Calculated properties

Calculations on Mo$_5$Nb$_3$ in P4/mmm (at the lattice parameters of Ta$_5$Nb$_3$) with r2SCAN meta-GGA yield a resistivity at 300 K of 6.9 μΩ cm.
Calculations on BiSbIn$_2$O$_6$ in Pmn2$_1$ (+2% uniaxial deformation along [001]) with HSE06 hybrid DFT yield a theoretical smallest direct gap of 3.140 eV.
With DFT-LDA, we obtain for SiAs in R-3m a volume of 21.6 Å³/atom.
With r2SCAN meta-GGA, we obtain for wurtzite-derived Mg$_2$PN$_3$ (ε$_{biax}$ = -2% in the (100) plane) a longest distance from N to its first shell of neighbours of 1.672 Å and a strain normal to the (100) plane of 1.469 %.
Calculations on SnS$_2$ in Fd-3m with r2SCAN meta-GGA yield a lowest optical phonon at the zone centre (negative if imaginary) of 63.65 cm⁻¹, a mean lattice thermal conductivity at 300 K of 6.487 W/(m K) and a mean lattice thermal conductivity at 300 K with a single isotope of each element of 6.596 W/(m K). When SnS2 (P-3m1) is measured, the thermal conductivity is 3.45 W/(m K) (nanostructure, 16 nm, in the basal plane, 295 K, microfabricated thermoelectric measurement platform).
Calculations on Cr3Si-type V$_3$Pt (+1.5% uniaxial deformation along [110]) with CHGNet 0.3.0 (machine-learned potential) (remark: without LO-TO splitting) yield a highest zone-center phonon of 183 cm-1.
Calculations on Ag$_2$Al in P2$_1$/m with GGA-PBEsol yield a lattice constant a of 4.733 Å, a lattice constant b of 3.013 Å, a lattice constant c of 7.136 Å, a density of 8.281 g/cm³, a mean distance to the nearest neighbour of 2.700 Å and a β of the conventional cell of 107.0 °. Experiment gives Ag2Al (Mg type (hP2), P63/mmc) a density of 8.12 g/cm³.
Calculations on BaSr$_2$Ca$_3$As$_6$ in R32 with BEEF-vdW yield a formation energy of -1.10 eV/atom.
With DFT-LDA, we obtain for Mo$_2$O$_2$I$_7$Br in P1 a theoretical band gap of 0.00 eV.
With HSE06 hybrid DFT, we obtain for Ti$_6$HfNb$_2$In$_3$ in Cmmm (ε$_{biax}$ = -1.2% in the (001) plane) a theoretical band gap of 0.00 eV.
With rSCAN, we obtain for CLYC (Cs$_2$LiYCl$_6$) (remark: doubtful: it includes the strain energy of another functional's geometry) a formation energy of -2.45 eV/atom.
With MACE-MPA-0 (machine-learned potential), we obtain for Hf$_4$RhZn in P4/mmm a shear modulus (Hill average) of 51.21 GPa, a Young's modulus (Hill average) of 137.1 GPa, an elastic constant C11 of 216.2 GPa, an elastic constant C12 of 96.99 GPa, an elastic constant C13 of 121.5 GPa and an elastic constant C33 of 162.2 GPa.
With LDA (VWN), we obtain for MoPtTe4 in P-3m1 a density of states within about 0.2 eV of the Fermi level of 0.689 states/eV per atom, a spin polarisation near the Fermi level of 9.02 % and a largest spin moment on one atom of 0.122 μB.
Calculations on BaLi$_2$HfSe$_3$S in Cm with DD-RSH-CAM yield a theoretical smallest direct gap of 4.005 eV.
Calculations on ZrTa$_2$Si$_2$ in P4/mbm with r2SCAN+SOC yield a volume of 16.5 Å³/atom.
Calculations on cubic ReO$_3$ (3 GPa) with GGA-PBEsol yield a lattice constant a of 3.732 Å, a density of 7.482 g/cm³, a mean distance to the nearest neighbour of 1.866 Å, a shortest distance from Re to its first shell of neighbours of 1.866 Å, a longest distance from Re to its first shell of neighbours of 1.866 Å and a change in volume of -1.114 %. When ReO3 (Pm-3m) at ambient pressure is measured, the density is 7.4 g/cm³. When ReO3 (simple cubic, Pm-3m) at ambient pressure is measured, a = 3.734 Å.
Calculations on TiPtZn in P-3m1 with HSE06 hybrid DFT yield a density of states within about 0.2 eV of the Fermi level of 0.293 states/eV per atom.
With HSE06+D3(BJ), we obtain for NbS$_2$ in R-3m a lowest optical phonon at the zone centre (negative if imaginary) of 238.3 cm⁻¹.
Calculations on TaMnRu$_2$ in P4/mmm with MACE-MPA-0 (machine-learned potential) yield a lowest optical phonon at the zone centre (negative if imaginary) of 108.8 cm⁻¹.
With M08-HX, we obtain for In$_3$Al$_3$PAs$_5$ in P3m1 a theoretical band gap of 3.88 eV.
With r2SCAN meta-GGA, we obtain for LuWF6 in Fm-3m (remark: doubtful) a lowest optical phonon at the zone centre (negative if imaginary) of 42.82 cm⁻¹.
With HSE06 hybrid DFT, we obtain for SrB2PtO6 in R-3 (at 4 GPa) a theoretical band gap of 4.11 eV.
With vdW-DF-cx, we obtain for Zn$_5$SSe$_4$ in I-4 an electron effective mass of 0.11 m_e.
Calculations on CsZnTlCl4 in I4mm with GGA-PBEsol yield a volume of 28.7 Å³/atom.
With PET-MAD-S 1.6 (machine-learned potential), we obtain for Al$_5$N$_2$AsSb$_2$ in Cm a formation energy of -0.51 eV/atom.
With GGA-PBEsol, we obtain for HfPdNiAl in F-43m (remark: without LO-TO splitting) a highest zone-center phonon of 259 cm-1.
With PET-MAD-S 1.6 (machine-learned potential), we obtain for Ta2ZnGa3 in R-3m a volume of 15.0 Å³/atom.
With HSE06 hybrid DFT, we obtain for BaHfP$_2$ in R-3m (remark: without LO-TO splitting) a highest zone-center phonon of 322 cm-1.
With GGA-PBEsol, we obtain for SrMgCd$_2$Zn$_2$ in P-3m1 (remark: without LO-TO splitting) a highest zone-center phonon of 196 cm-1.
With SevenNet-l3i5 (machine-learned potential), we obtain for Cs$_3$Ag$_2$Cl in P4/mmm a lowest optical phonon at the zone centre (negative if imaginary) of 18.75 cm⁻¹.
With GGA-PBEsol, we obtain for MgYPdAg in F-43m a resistivity at 300 K of 21.4 μΩ cm.
With PET-OMat-S (machine-learned potential), we obtain for Cd5STe4 in I-4 (+1.12% shear strain between [001] and [110]) an energy relative to the unstrained cell of 0.260 meV/atom and a shear stress of 0.219 GPa.